Calculated properties

crystal  space group  system  functional  remark  result  lab value
B2 RhAl  Pm-3m  -  DFT (r2SCAN)  -  DOS within ~0.4 eV of E_F 0.265 states/eV per atom; free-carrier plasma energy averaged over all directions 4.988 eV; directionally averaged resistivity–mean free path product 17.31 10⁻¹⁶ Ω m²  -
tetragonal hafnium niobium carbide (HfNbC2)  No. 123  -  DFT-PBE  -  DOS within ~0.4 eV of E_F 0.297 states/eV per atom  -
RuSiO4  I41md  -  r²SCAN+rVV10  -  DOS within ~0.4 eV of E_F 0.300 states/eV per atom  -
rock-salt NSc  No. 225  -  LDA (VWN)  -  DOS within ~0.4 eV of E_F 0.041 states/eV per atom  -
orthorhombic hafnium scandium boride (HfScB4)  No. 47  -  DFT (r2SCAN)  -  DOS within ~0.4 eV of E_F 0.182 states/eV per atom  -
hexagonal close-packed Al  -  -  DFT (r2SCAN)  -  DOS within ~0.4 eV of E_F 0.381 states/eV per atom; free-carrier plasma energy averaged over all directions 12.75 eV; Drude ħω_p (ab-plane component) 12.47 eV; ħω_p,c 13.29 eV; directionally averaged resistivity–mean free path product 4.931 10⁻¹⁶ Ω m²; resistivity–mean free path product in the basal plane 5.142 10⁻¹⁶ Ω m²  Al (Fm-3m): plasma energy 12.3 eV (Drude fit to optical data), plasma energy 14.98 eV, plasma energy 15.1 eV (Drude plasma energy), product of resistivity and mean free path 7.6 10⁻¹⁶ Ω m² (single crystal, by Fuchs' model, residual resistivity against thickness)
orthorhombic osmium carbide (OsC2)  No. 71  on the lattice of OsB2  r²SCAN+rVV10  -  DOS within ~0.4 eV of E_F 0.272 states/eV per atom  -
tetragonal FeAg intermetallic  No. 123  -  rSCAN  -  DOS within ~0.4 eV of E_F 0.619 states/eV per atom; spin polarization near the Fermi level -59.99 %; maximum local spin moment 3.212 μ_B  -
pyrite-type AuSb2  -  -  DFT-PBEsol  -  DOS within ~0.4 eV of E_F 0.408 states/eV per atom; isotropic shear modulus μ (Hill approximation) 28.70 GPa; Young's modulus (Voigt–Reuss–Hill average) 77.61 GPa; C11 137.7 GPa; C12 62.17 GPa; C44 23.87 GPa  -
Mo  Im-3m  -  DFT (r2SCAN)  -  DOS within ~0.4 eV of E_F 0.586 states/eV per atom  -
cubic Li  No. 225  -  DFT-PBE  -  DOS within ~0.4 eV of E_F 0.509 states/eV per atom  -
δ′-Al3Li  No. 221  -  DFT-PBEsol  -  DOS within ~0.4 eV of E_F 0.323 states/eV per atom; isotropic shear modulus μ (Hill approximation) 39.87 GPa; Young's modulus (Voigt–Reuss–Hill average) 99.94 GPa; C11 132.7 GPa; C12 34.96 GPa; C44 34.77 GPa  -
TaMo  Pm-3m  -  DFT (r2SCAN)  -  DOS within ~0.4 eV of E_F 0.690 states/eV per atom; enthalpy of mixing ΔH_mix with respect to pure Im-3m molybdenum and Im-3m tantalum -196.6 meV per atom  -
orthorhombic strontium calcium palladium phosphide (SrCaPd4P4)  No. 65  -  LAK  -  DOS within ~0.4 eV of E_F 0.356 states/eV per atom  -
hcp Zn  No. 194  -  PW91  -  DOS within ~0.4 eV of E_F 0.226 states/eV per atom  -
Li2AlZn  F-43m  1 + 1 superlattice  DFT-PBE  -  DOS within ~0.4 eV of E_F 0.234 states/eV per atom; isotropic shear modulus μ (Hill approximation) 40.88 GPa; Young's modulus (Voigt–Reuss–Hill average) 95.65 GPa; highest Γ-point phonon frequency of the simulation cell 422.0 cm⁻¹; isotropic Poisson ratio (VRH) 0.170; longitudinal acoustic velocity (polycrystalline average) 5.911 km/s  -
tetragonal AgPb intermetallic  No. 123  -  DFT-PBE  -  DOS within ~0.4 eV of E_F 0.382 states/eV per atom  -
rock-salt CZr  -  -  DFT-PBEsol  -  DOS within ~0.4 eV of E_F 0.152 states/eV per atom; isotropic shear modulus μ (Hill approximation) 171.4 GPa; Young's modulus (Voigt–Reuss–Hill average) 414.2 GPa; C11 501.0 GPa; C12 104.7 GPa; C44 155.5 GPa  shear modulus 178 GPa (B1, 300 K), Young's modulus 410 GPa (cubic), C11 470 GPa (rock salt (B1)), C12 98.7 GPa (cubic, single crystal, 298 K), C44 159.3 GPa (single crystal, 298 K, carbon-deficient, ZrC0.89 to ZrC0.94)
orthorhombic MgBe intermetallic  No. 51  -  r²SCAN+D4  -  DOS within ~0.4 eV of E_F 0.220 states/eV per atom  -
rock-salt HfN  -  -  LAK  -  DOS within ~0.4 eV of E_F 0.292 states/eV per atom  -
cubic Ag3Ir intermetallic  No. 221  -  DFT-PBEsol  -  DOS within ~0.4 eV of E_F 0.744 states/eV per atom; highest Γ-point phonon frequency of the simulation cell 196.5 cm⁻¹; enthalpy of mixing ΔH_mix with respect to pure Fm-3m iridium and Fm-3m silver 414.3 meV per atom  -
TaTiC2  P4/mmm  1 + 1 superlattice  DFT-PBE  -  DOS within ~0.4 eV of E_F 0.298 states/eV per atom; free-carrier plasma energy averaged over all directions 6.197 eV; Drude ħω_p (ab-plane component) 6.204 eV; ħω_p,c 6.183 eV; directionally averaged resistivity–mean free path product 9.402 10⁻¹⁶ Ω m²; resistivity–mean free path product in the basal plane 9.407 10⁻¹⁶ Ω m²  -
B2 CoAl  Pm-3m  -  DFT-PBE  -  DOS within ~0.4 eV of E_F 0.418 states/eV per atom  -
rock-salt TiC  Fm-3m  -  DFT (r2SCAN)  -  DOS within ~0.4 eV of E_F 0.140 states/eV per atom; free-carrier plasma energy averaged over all directions 3.809 eV; directionally averaged resistivity–mean free path product 23.39 10⁻¹⁶ Ω m²  -
orthorhombic Mg3Al5 intermetallic  No. 38  -  DFT-PBEsol  -  DOS within ~0.4 eV of E_F 0.407 states/eV per atom; highest Γ-point phonon frequency of the simulation cell 307.8 cm⁻¹; enthalpy of mixing ΔH_mix with respect to pure P63/mmc magnesium and P63/mmc aluminum 8.141 meV per atom  -
cubic Mg2Pb intermetallic  No. 225  -  DFT (LDA)  -  DOS within ~0.4 eV of E_F 0.111 states/eV per atom  -
TaV  Pm-3m  -  LAK  -  DOS within ~0.4 eV of E_F 1.423 states/eV per atom  -
L12 PdPt3  -  -  DFT-PBEsol  doubtful  DOS within ~0.4 eV of E_F 1.497 states/eV per atom  -
cubic magnesium nickel silver antimonide (Mg4Ni3AgSb4)  No. 215  -  DFT (LDA)  doubtful  DOS within ~0.4 eV of E_F 0.340 states/eV per atom  -
simple cubic Bi  Pm-3m  -  DFT-PBEsol  doubtful  DOS within ~0.4 eV of E_F 0.608 states/eV per atom; energy per atom referenced to the R-3m structure 37.37 meV per atom  -
tetragonal Pt3Al intermetallic  No. 140  on the lattice of Pt3Ga  DFT-PBEsol  -  DOS within ~0.4 eV of E_F 0.526 states/eV per atom  -
HfTiC2  P4/mmm  -  DFT (LDA)  -  DOS within ~0.4 eV of E_F 0.164 states/eV per atom  -